First-principles data

Compound & Space group & System & Theory & V/N [Å³/atom] & experiment \\
\hline
Mg5ZnO6 & P-3m1, no. 164 & +2.25% (0001) biaxial strain & PBEsol & 9.7 & - \\
CuHf3N4 & Pm-3m, no. 221 & - & HSE12s & 11.2 & - \\
ordered Mo0.75W0.25O3 & P1, no. 1 & -1.5% (001) biaxial strain & r²SCAN & 12.9 & - \\
InAsS & P21/m, no. 11 & uniaxial [100] strain of +1.6% & r²SCAN & 22.4 & - \\
B19 TiAu & - & -3% (100) biaxial strain & PBEsol & 15.7 & unstrained TiAu (Pm-3m): volume = 17.23 Å³/atom (diffraction) \\
NiCu4 & I4/m, no. 87 & - & HSE06 & 11.6 & - \\
NbW & Fd-3m, no. 227 & - & PBEsol & 16.4 & - \\
NbV3O10 & P1 & - & SevenNet-0 (machine-learned potential) & 20.3 & - \\
Hg3ZnSTe3 & R3m, no. 160 & -1.2% (11-20) biaxial strain & HISS & 30.1 & - \\
RbInS2 & R-3m, no. 166 & - & LAK & 26.0 & RbInS2 (C2/c): volume = 29.33 Å³/atom (diffraction) \\
Sr2CuN2 & I4/mmm, no. 139 & - & PBEsol & 17.7 & - \\
CrAl3 & I4/mmm & - & PBEsol & 14.1 & - \\
Cs2K2Cd4AsP3 & Cm & at 0.5 GPa & HSE06 & 30.6 & - \\
MgHfN2 & Pnma & - & r²SCAN & 13.0 & - \\
Hf2ZrAl3 & Cmmm & - & PET-OMat-S (machine-learned potential) & 19.0 & - \\
Y4Zr3TaAs4 & C2/m, no. 12 & - & PET-OMat-S (machine-learned potential) & 21.8 & - \\
B2AsN & P-4m2, no. 115 & - & PBEsol0 & 9.3 & - \\
SrAuNiZn & R3m, no. 160 & - & MACE-MPA-0 (machine-learned potential) & 22.4 & - \\
ZnHfAs2 & R-3m, no. 166 & - & PBEsol & 19.1 & - \\
CdMgSSe & R3m, no. 160 & +1.5% (0001) biaxial strain & LDA & 25.0 & - \\
YInSe2 & R3m & - & rVV10 & 29.3 & - \\
fluorite-type SnO2 & - & - & LDA & 10.7 & SnO2 (P42/mnm): volume = 11.92 Å³/atom (diffraction) \\
TmLa2O4I & P4/mmm, no. 123 & - & r²SCAN & 19.7 & - \\
ordered In0.5Al0.5N & P3m1, no. 156 & uniaxial [1-100] strain of -0.8% & PBEsol & 12.9 & - \\
MgHg2S3 & Cc & +2.4% uniaxial strain along [010] & r²SCAN & 25.0 & - \\
Mg2Pd3Ga & P-3m1, no. 164 & - & OFR2 & 14.9 & - \\
chalcopyrite CuInS2 & I-42d & - & PET-OMat-S (machine-learned potential) & 21.7 & volume = 21.22 Å³/atom (diffraction) \\
ordered CdSe0.6Te0.4 & Imm2, no. 44 & - & PET-OMAD-S+D3(BJ) (machine-learned potential) & 29.4 & - \\
Ag2Zn2AlGaTe6 & P1 & - & PET-OMAD-S+D3(BJ) (machine-learned potential) & 28.3 & - \\
Al3PSb2 & P3m1, no. 156 & under 1.5 GPa & PBEsol & 25.4 & - \\
ordered AlP0.25As0.75 & R3m, no. 160 & - & r²SCAN & 22.2 & - \\
Au3Pd & Fmmm, no. 69 & - & PET-OMat-S (machine-learned potential) & 17.2 & - \\